crystal; space group; system; theory; remark; result; measured
ZrN; P63/mmc; +1% uniaxial strain along [0001]; LDA; -; "density of states within about 0.2 eV of the Fermi level 0.396 states/eV per atom; mean Fermi velocity 4.576 10⁵ m/s; energy relative to the unstrained cell 2.157 meV/atom; uniaxial stress, positive in tension 5.198 GPa"; -
Bi2Nb3Sc3; Amm2, #38; at 2 GPa; PBE; -; "lattice constant a 5.014 Å; lattice constant b 6.133 Å; lattice constant c 10.84 Å; density 8.283 g/cm³; mean distance to the nearest neighbour 2.931 Å; mean distance from the Nb site to its first shell of neighbours 3.014 Å"; -
SnNbSr2O6; P4/mmm, #123; -; PBEsol; -; density of states within about 0.2 eV of the Fermi level 0.246 states/eV per atom; -
Zn2SnSeTe2; P3m1, #156; -; r2SCAN+rVV10; doubtful: it includes the strain energy of another functional's geometry; formation energy -0.32 eV per atom; -
body-centered cubic aluminum; -; -; vdW-DF-cx; -; volume 17.0 Å³ per atom; Al (Fm-3m): volume = 16.41 Å³/atom (diffraction)
AuSbAsBr; R3m; -; PBE+D3(BJ); -; volume 29.2 Å³ per atom; -
VTiO4; I-4m2, #119; +2% biaxial strain in the (110) plane; PBE; -; net magnetic moment 0.17 μB per atom; -
NiRuCl6; -; atomically thin sheet, -1% biaxial strain in its plane; PBEsol; -; "energy relative to the unstrained cell 1.926 meV/atom; mean in-plane stress, positive in tension -0.627 N/m"; -
InMo3Te3; P63/m, #176; +3% biaxial strain in the (0001) plane, other dimensions held; PET-OMAD-S (machine-learned potential); -; "energy relative to the unstrained cell 8.114 meV/atom; mean in-plane stress, positive in tension 1.571 GPa"; -
Nb2PdS4Se2; -; atomically thin sheet; PBE; -; "mean distance to the nearest neighbour 2.448 Å; height between the outermost atoms 3.650 Å; lattice constant a 3.310 Å; lattice constant b 18.61 Å; mean distance from the Nb site to its 7 nearest neighbours 2.574 Å"; -
InGa3Al2N6; P3m1; +1% biaxial strain in the (11-20) plane; PBEsol; -; strain normal to the (11-20) plane -0.646 %; -
GaInS2; P-6m2, #187; +1% biaxial strain in the (0001) plane; PBE+D3(BJ); -; volume 24.2 Å³ per atom; -
TiZrBa2O6; P4mm, #99; -; rigid-ion Morse (force field); -; energy relative to the P4/mmm structure 10.08 meV/atom; -
Sn3SSe2; Cmcm, #63; -; PBEsol; doubtful: the gap is so narrow that the bands may be crossed or inverted; theoretical band gap 0.05 eV; -
Y2PCl3; P4/mmm; -4.5% biaxial strain in the (100) plane; PBE; -; volume 25.1 Å³ per atom; -
LuLi2Cl5; I4/m, #87; -1.5% uniaxial strain along [110]; MACE-MPA-0+D3(BJ) (machine-learned potential); -; volume 23.2 Å³ per atom; -
CaBaSi4; P-3m1, #164; on the lattice of BaSrSi4; PBE; without LO-TO splitting; highest zone-center phonon frequency 385 cm⁻¹; -
PtHfS4; P2/m, #10; -0.75% biaxial strain in the (100) plane; PBE+D3(BJ); -; volume 19.6 Å³ per atom; -
Lu4C2TeSe; R3m, #160; -; PET-OMAD-S (machine-learned potential); -; volume 24.0 Å³ per atom; -
Ge2PbC3; P3m1, #156; -; LDA; -; volume 13.9 Å³ per atom; -
yttrium monochloride; R-3m, #166; -; PBE+D3(BJ); -; "density 3.772 g/cm³; mean distance to the nearest neighbour 2.760 Å; lattice constant a 3.683 Å; lattice constant c 27.96 Å; mean distance from the Y site to its 3 nearest neighbours 2.760 Å"; -
aluminum nitride; -; +0.8% biaxial strain in the (10-10) plane; HSEsol; -; theoretical band gap 5.73 eV; unstrained AlN (wurtzite, P63mc): band gap = 6.1 eV (single crystal, 1.7 K, optical reflectance plus estimated exciton binding energy)
CaLuScTe2Se2; P2/m; -; PET-OMat-S (machine-learned potential); -; lowest optical phonon at the zone centre (negative if imaginary) 60.66 cm⁻¹; -
infinite-layer FeCaO2; P4/mmm, #123; -; WC; -; net magnetic moment 0.76 μB per atom; -
Hg2Th; P63/mmc, #194; -2.4% biaxial strain in the (10-10) plane; MACE-MPA-0 (machine-learned potential); -; volume 25.1 Å³ per atom; unstrained Hg2Th (P63/mmc): volume = 25.12 Å³/atom (diffraction)
PaOBr3; C2/m; +3.6% shear strain between [100] and [010]; r2SCAN+D3(BJ); -; "mean distance to the nearest neighbour 2.525 Å; shortest distance from Pa to its first shell of neighbours 2.181 Å; longest distance from Pa to its first shell of neighbours 2.325 Å"; -
GeSiC2; Pmm2, #25; -; PBEsol; -; volume 11.6 Å³ per atom; -
MoLa2N2O2; P-6m2, #187; at 10 GPa; PBEsol; -; change in volume -5.361 %; -
NaH2OCl; Cmcm; at 3 GPa; PET-OMat-S (machine-learned potential); -; volume 12.9 Å³ per atom; -
cobalt aluminide; P213, #198; +1% uniaxial strain along [001], other dimensions held; SevenNet-l3i5 (machine-learned potential); -; "energy relative to the unstrained cell 1.037 meV/atom; uniaxial stress, positive in tension 2.678 GPa"; -
ZnHg3CdMgTe6; P1, #1; +2.4% uniaxial strain along [010]; PET-OMAD-S (machine-learned potential); -; "energy relative to the unstrained cell 2.188 meV/atom; uniaxial stress, positive in tension 0.907 GPa"; -
PbSnSi2O8; Pmmm, #47; on the lattice of SnGeSi2O8; r2SCAN+rVV10; -; mean electron effective mass 0.35 electron masses; -